DFT results

| crystal | space group | case | theory | remark | result | experiment |
|---|---|---|---|---|---|---|
| CoPd | P-6m2 | (11-20) surface, 6.6 Å film | HSE12s | - | maximum atom-resolved spin moment 2.645 μ_B | - |
| LiFeSn2O6 | C2/c, No. 15 | - | LDA+U | not the ground state | maximum atom-resolved spin moment 4.191 μ_B | - |
| Li2FeBr4 | Cmmm, No. 65 | - | PBEsol | - | maximum atom-resolved spin moment 3.499 μ_B | - |
| Mg2ZnNiO4 | Pm, No. 6 | - | HISS | - | maximum atom-resolved spin moment 1.746 μ_B | - |
| Rb2NaErF6 | Fm-3m, No. 225 | - | HLE16 | - | maximum atom-resolved spin moment 2.582 μ_B | - |
| CsMnVCl6 | P312, No. 149 | (11-20) slab, 6.3 Å film | r2SCAN | - | maximum atom-resolved spin moment 4.393 μ_B | - |
| TlMnVCl6 | P312, No. 149 | (11-20) slab, 9.5 Å film | HSE06 | - | maximum atom-resolved spin moment 4.593 μ_B | - |
| U3O8 (uranium(V,VI) oxide) | P-31m, No. 162 | - | PBEsol+U | - | maximum atom-resolved spin moment 1.267 μ_B | - |
| SrAlVO5 | C2/c | neutral V-on-Sr antisite, 32-atom cell | PBEsol | doubtful: two programs disagree under PBEsol | maximum atom-resolved spin moment 1.912 μ_B | - |
| CaMnCl6 | C2 | sheet, 2 layers | LDA | - | maximum atom-resolved spin moment 3.084 μ_B | - |
| ScMnAlS4 | Imma, No. 74 | - | SCAN+rVV10 | - | maximum atom-resolved spin moment 4.385 μ_B | - |
| Mn3WO6 | R3, No. 146 | - | vdW-DF-cx | - | maximum atom-resolved spin moment 4.387 μ_B | ordered moment 4.4 μB (Ni3TeO6-type, for Mn, 5 K, neutron powder diffraction) |
| Cs2CuMnCl6 | I4/mmm, No. 139 | - | TM | - | maximum atom-resolved spin moment 4.085 μ_B | - |
| Rb2CdSn | Cmcm, No. 63 | neutral vacant tin site, 32-atom cell | HSE06 | - | maximum atom-resolved spin moment 0.000 μ_B | - |
| CsYMnBr6 | P312, No. 149 | (11-20) slab, 10.5 Å film | HSE06 | - | maximum atom-resolved spin moment 4.662 μ_B | - |
| BaCoF6 | R-3m, No. 166 | - | r²SCAN+SOC | - | maximum atom-resolved spin moment 3.457 μ_B; largest magnitude of the atomic orbital moment μL 0.038 μ_B | - |